DFT results

Experimentally, HfCuNaSe3 (Pnma) has a volume of 22.00 Å³/atom (diffraction). r²SCAN+rVV10 gives HfCuNaSe3 (space group Cmcm) a volume of 21.3 Å³/atom.
Measurements on Li8PbO6 (R-3) find a volume of 9.24 Å³/atom (diffraction). DFT-PBE predicts that octalithium plumbate (Li8PbO6) (space group R-3) has a volume of 9.5 Å³/atom.